Simulation summary

Calculations on rhombohedral ordered AlP0.5As0.5(11-20) surface (space group #160) (17.7 Å slab) with PBEsol+D3(BJ) yield an electron affinity of 4.50 eV.

With rev-vdW-DF2, we obtain for monoclinic Ga9InAl2N12 (space group #8) (remark: doubtful: it includes the strain energy of another functional's geometry) an E_form of -0.70 eV per atom.

With GGA-PBEsol, we obtain for a substitutional Cl impurity at the Se site in trigonal ordered MoS1.5Se0.5 (space group #156) (substitution level 1/4) a theoretical largest E_g near the Fermi energy of 0.521 eV and a theoretical energy gap between occupied and unoccupied states of 0.000 eV. When MoS1.5Se0.5 (alloy, P63/mmc) is measured, the optical gap is 1.79 eV (1 layer, photoluminescence).

Calculations on orthorhombic CoB (cobalt monoboride) (space group #62) with GGA-PBEsol yield a lattice parameter a of 5.078 angstrom, a b-axis length of 3.051 angstrom, a unit cell dimension c of 3.882 angstrom, a mass density of 7.702 g/cm3, a mean distance to the closest neighbouring atom of 1.952 angstrom and a mean interatomic distance between cobalt and its 7 nearest neighbouring atoms of 2.090 angstrom. Experiment gives CoB (Pnma) a = 5.243, b = 3.037, c = 3.948 Å (diffraction, on the paper's own axes) and a density of 7.32 g/cm³ (orthorhombic).

Calculations on orthorhombic AlGa2PAs2 (space group #44) with GGA-PBEsol (remark: without LO-TO splitting) yield a maximum zone-center phonon frequency (no LO-TO splitting) of 417 cm⁻¹.

With GGA-PBEsol, we obtain for a substitutional Cd impurity at the Li site in monoclinic AgLiCl2 (space group #12) (substitution level 1/8) a theoretical largest E_g near the Fermi energy of 1.305 eV and a theoretical energy gap between occupied and unoccupied states of 0.000 eV.

With SevenNet-0 (machine-learned potential), we obtain for monoclinic Au5AgIn2O4 (space group #6) (remark: doubtful: the cell and its end members may not have kept one structure) a formation energy referenced to the Pmma phases of InAu3O2 and InAg3O2 of -10.40 meV per atom.

Calculations on a two-dimensional crystal of β-gallium monosulfide (space group #194) (number of layers: 2) with GLLB-SC yield a theoretical smallest direct gap of 3.641 eV. As measured, bulk GaS (P63/mmc) has a smallest direct gap of 2.92 eV (modulated reflectance at room temperature).

Calculations on 1H-AlCaSi(11-20) surface (space group #187) (12.6 Å slab) with r²SCAN (remark: doubtful: it includes the strain energy of another functional's geometry) yield a specific surface energy of 1.09 J m-2.

Calculations on cubic ordered Hf0.25Zr0.75N (space group #221) with MS2 yield an atomic volume of 11.8 A^3/atom.

Calculations on neutral antisite Al on the Sc sublattice in trigonal Al2ScN3 (space group #164) (36-atom host supercell) with LDA yield a theoretical energy gap between occupied and unoccupied states of 2.118 eV.

Calculations on α-ThSi2-type strontium disilicide with optB88-vdW yield an E_form of -0.34 eV per atom. Experimentally, it has a formation enthalpy of -120.9 kJ/mol (298 K, Knudsen effusion mass spectrometry and weight loss).

With r²SCAN, we obtain for Zn substituting for Sn in Cu3Sn (space group P63/mmc) (1 in 6) an energy of substitution of -0.16 eV.

With GGA-PBEsol, we obtain for hexagonal Ag2Ba2CS(11-20) surface (space group #187) (6.4 Å slab) an electron work function of 3.11 eV.

Calculations on orthorhombic SnZrS4(110) surface (space group #74) (7.7 Å slab) with GGA-PBEsol yield an electron affinity of 5.30 eV.

Calculations on a sheet of Cr2ICl2Br3 with GGA-PBE yield a hole conductivity effective mass (directional harmonic mean) of 3.393 m_0 and a maximum site-projected spin moment of 2.771 μB.

With GGA-PBEsol, we obtain for trigonal ordered Cd0.5Hg0.5Te(11-20) surface (space group #156) (9.2 Å slab) an electron affinity of 4.02 eV.

With HSE06+D3(BJ), we obtain for monoclinic Zn2CdSSe2(010) surface (space group #8) (4.1 Å slab) an electron affinity of 3.23 eV.

With GGA-PBEsol, we obtain for orthorhombic NiPdSi2(010) surface (space group #31) (10.7 Å slab) a mean distance to the closest neighbouring atom of 2.329 angstrom, a film thickness measured between the outermost atomic centers of 9.511 angstrom and a shortest interatomic distance of 2.247 angstrom.

Calculations on a neutral In vacancy in rhombohedral Ti2InLiO6 (space group #146) (40-atom cell, chemical potentials of the pure elements) with PET-OMat-S (machine-learned potential) yield a formation energy of 7.89 eV.

With GGA-PBEsol, we obtain for a substitutional W impurity at the Nb site in cubic NbTaNaKO6 (space group #216) (substitution level 1/4) a lattice parameter a of 7.920 angstrom, a ⟨d_NN⟩ (dopant site, 6-fold coordination) of 1.939 angstrom and a relative change in volume per atom of -0.562 %.

With MACE-MPA-0 (machine-learned potential), we obtain for monoclinic ordered Sn0.5Ge0.5O2(010) surface (space group #14) (7.0 Å slab) a specific surface energy of 0.96 J m-2.

With HSE06@PBE, we obtain for the (111) surface of fluorite CdF2 (space group Fm-3m) (9.5 Å film) an electron affinity of 4.85 eV. Experiment gives CdF2 (fluorite, Fm-3m) an electron affinity of 4 eV (single crystal, photoemission yield).

With GGA-PBE, we obtain for orthorhombic Zr3HfCN3 (space group #38) an E_form of -1.58 eV per atom.

With HSE06@PBE, we obtain for a two-dimensional crystal of γ-gallium monoselenide (1L nanosheet) a theoretical smallest direct gap of 3.009 eV. Measurements on GaSe (R3m) find a band gap of 3.0 eV (film, doped, 2 layers, 77 K, Scanning tunnelling spectroscopy).

With r²SCAN, we obtain for a neutral Pd vacancy in tetragonal Pd2CaP2 (space group #139) (25-atom host supercell) an average outward relaxation of the first-neighbor shell around the defect of -0.019 angstrom and a largest host-atom relaxation distance of 0.073 angstrom.

With r²SCAN, we obtain for a (100) surface slab of SnAlY2Ge2 (~10 Å thick, indexed on the ordered crystal's axes) a density of states N(E) averaged over approximately E_F ± 0.2 eV of 0.415 states/eV per atom.

Calculations on rock-salt lead monoselenide with GGA-PBEsol yield a shear modulus (VRH average) of 29.47 GPa, an isotropic Young's modulus in the Voigt–Reuss–Hill (VRH) scheme of 74.77 GPa, an elastic constant C11 of 135.5 GPa, an elastic constant C12 of 12.99 GPa, an elastic constant C44 of 17.19 GPa and a Poisson's ratio (Voigt–Reuss–Hill average) of 0.268. Experiment gives PbSe (Fm-3m) a shear modulus of 25.4 GPa, a Young's modulus of 64.8 GPa, a C11 of 117.8 GPa (cubic, single crystal, 298 K), a C12 of 19.3 GPa (rock salt, 298 K), a C44 of 15.91 GPa (298 K) and a Poisson's ratio of 0.27 (polycrystal).

With HSE, we obtain for Ge11Si (space group P1) a theoretical largest E_g near the Fermi energy of 0.835 eV and a theoretical energy gap between occupied and unoccupied states of 0.835 eV.

Calculations on a neutral Ge vacancy (site 2 of 5) in SnGe5Si2 (space group P3m1) (32-atom cell, from the pure elements) with r²SCAN (remark: doubtful: it includes the strain energy of another functional's geometry) yield a formation energy of 2.68 eV.

With GGA-PBEsol, we obtain for a substitutional Sn impurity at the In site (site 1 of 6) in trigonal In6N5P (space group #156) (dopant: Sn, 16.7%) (remark: doubtful) a density of states N(E) averaged over approximately E_F ± 0.4 eV of 0.184 states/eV per atom.

Calculations on trigonal Hg7K2 (space group #164) with r²SCAN yield a density of states N(E) averaged over approximately E_F ± 0.4 eV of 0.333 states/eV per atom.